Computed values

[r2SCAN] monoclinic Ce2Pt6Ga (space group C2/m): calculated electronic band gap = 0.00 eV
[r2SCAN+rVV10] orthorhombic CBTSe (space group Ama2): calculated electronic band gap = 0.78 eV; vs experiment: band gap = 1.72 eV (powder)
[HSE06] Pb5Hf4ZrO15 (space group R3c): calculated electronic band gap = 4.09 eV
[r2SCAN] orthorhombic YPd2Cu6Au4 (space group Immm): calculated electronic band gap = 0.00 eV
[r2SCAN] wadeite-type K2HfSi3O9: calculated electronic band gap = 5.62 eV
[HSE06] half-Heusler MgNiSb (space group F-43m): calculated electronic band gap = 0.00 eV
[HSE06+D3] CsCaMgBiTe (space group Pnma): calculated electronic band gap = 1.55 eV
[HSE06] Be2PoTe (space group I-42d): calculated electronic band gap = 2.37 eV
[HSE06] LiCa3YO5 (space group C2): calculated electronic band gap = 5.38 eV
[r2SCAN] tetragonal Ca5Si2IF (space group I4/mcm): calculated electronic band gap = 0.14 eV
[HSE06] orthorhombic Ac2GaN3 (space group Pnma): calculated electronic band gap = 1.56 eV
[r2SCAN] Ba2SrTa2O5N2 (space group I4/mmm): calculated electronic band gap = 1.47 eV
[HSE06] monoclinic CuTiTeO6 (space group C2): calculated electronic band gap = 3.58 eV
[r2SCAN+rVV10] Cs2Cu2HgSeS2 (space group Pmma): calculated electronic band gap = 1.75 eV
[r2SCAN] orthorhombic Hf5Pt2In4 (space group Pnma): calculated electronic band gap = 0.00 eV
[HSE06] tetragonal SrPdSe (space group I4/mmm): calculated electronic band gap = 0.74 eV
[HSE06] orthorhombic cesium zirconate (space group Cmcm): calculated electronic band gap = 5.42 eV
[HSE06] monoclinic ZnGaAl2SiN5 (space group P2_1): calculated electronic band gap = 4.85 eV
[r2SCAN] orthorhombic Na3GaSiO5 (space group Pna2_1): calculated electronic band gap = 3.55 eV
[r2SCAN] orthorhombic lithium indium telluride (space group Pna2_1): calculated electronic band gap = 1.96 eV; vs experiment: LiInTe2 (chalcopyrite, I-42d): band gap = 1.46 eV
[HSE06] mullite-type Bi2Al4O9: calculated electronic band gap = 4.10 eV
[r2SCAN] orthorhombic Sr3Cu2Ge3 (space group Cmcm): calculated electronic band gap = 0.00 eV
[HSE06+D3] TiBrCl (space group R3m): calculated electronic band gap = 2.38 eV
[r2SCAN] rhombohedral AlSi2AsTe6 (space group R3): calculated electronic band gap = 1.26 eV